Simulation summary

PET-MAD-S 1.6 (machine-learned potential) predicts that CaB₂SiO₆ (R-3, No. 148) has a bulk modulus of 148 GPa. PET-OMat-S (machine-learned potential) gives PtNiCuAl₃ (P4mm, No. 99) (remark: without LO-TO splitting) a top optical phonon of 355 cm-1. PBEsol gives LuPO₄ (P4/nbm, No. 125) a lowest optical phonon at the zone centre (negative if imaginary) of 102.2 cm⁻¹. AK13 predicts that CsBe₄P₃ (P4/mmm, No. 123) has a mean electron mass of 0.33 m_e. LDA predicts that VW3CN3 (P3m1) has a volume of 10 Å³/atom. HSE06 gives CN (Pnnm, No. 58) (-0.5% axial strain in the [010] direction) a calculated band gap of 5.4 eV. r2SCAN gives BaCdW2O8 (I-4m2) (remark: without LO-TO splitting) a top optical phonon of 998 cm-1. r2SCAN gives Ti3Mo3Al2 (Pmm2) (on the lattice of W3Mo3Al2) a density of states within about 0.2 eV of the Fermi level of 1.234 states/eV per atom. SevenNet-l3i5 (machine-learned potential) predicts that MgHfAs₂ (R-3m, No. 166) has a bulk modulus of 77 GPa. rVV10 predicts that monoclinic GaTe (C2/m) (+4.5% uniaxial strain along [010]) has a lowest optical phonon at the zone centre (negative if imaginary) of 38.21 cm⁻¹. r2SCAN gives InGaAlP₃ (Cmc2₁, No. 36) an energy of formation of -0.5 eV/atom. RPA@r²SCAN gives TiIrMgAl (F-43m) an energy of formation of -0.7 eV/atom. revPBE0 gives MoTe₂ (P-6m2, No. 187) a calculated smallest direct gap of 2.229 eV. Experiment gives MoTe2 (P63/mmc) a smallest direct gap of 1.03 eV (room-temperature photoluminescence). HSE06 gives Cs4SiGeS6 (Cm) a calculated band gap of 3.7 eV. AM05 gives Hf5Co (P4/mmm) a calculated band gap of 0.0 eV. PBEsol gives ZrGeO₄ (Cmmm, No. 65) ((001)-plane biaxial strain: +0.75%) (remark: without LO-TO splitting) a top optical phonon of 767 cm-1. In the lab, unstrained ZrGeO4 (I41/a) shows a highest zone-centre phonon of 802 cm⁻¹ (powder, Raman spectroscopy).